Computed values

Compound; Symmetry; Case; observed; Theory; Remark; Result
ordered CdSe0.5Te0.5; No. 160; -; -; PBE+D3(BJ); doubtful: it includes the strain energy of another functional's geometry; formation enthalpy -0.43 eV per atom
aluminum oxide Al2O3; No. 148; +1% uniaxial deformation along [0001]; -; PBE+D3(BJ); -; "hole effective mass (harmonic mean over directions) 2.123 m_e; energy relative to the unstrained structure 0.889 meV atom⁻¹; stress along the uniaxial loading direction (positive for tension) 3.201 GPa"
ordered Sn0.5Ge0.5O2; No. 150; using the SnSiO4 cell parameters; -; HSE06@PBE; -; calculated bandgap energy 4.10 eV
tetragonal perovskite BaTiO3; -; -; highest zone-centre phonon = 515 cm⁻¹ (single crystal, Raman); PBEsol; without LO-TO splitting; maximum zone-center phonon frequency (no LO-TO splitting) 514 cm^-1
Sc2PCl2I; -; sheet, +1.5% biaxial strain in its plane; -; PET-OMat-S (machine-learned potential); -; "energy relative to the unstrained structure 2.351 meV atom⁻¹; average in-plane stress (tensile positive) 1.050 N/m"
Bh CoPt; -; -; CoPt (P4/mmm): formation enthalpy = -26.8 kJ/mol, or -0.139 eV/atom (ordered); LAK; doubtful: it includes the strain energy of another functional's geometry; formation enthalpy -0.08 eV per atom
molybdenum tin telluride MoSnTe4; No. 156; -; -; rev-vdW-DF2; -; density of states within about 0.2 eV of the Fermi energy 0.697 states/eV per atom
molybdenum selenide MoSe2; -; sheet; -; MACE-MPA-0+D3(BJ) (machine-learned potential); without LO-TO splitting; maximum zone-center phonon frequency (no LO-TO splitting) 339 cm^-1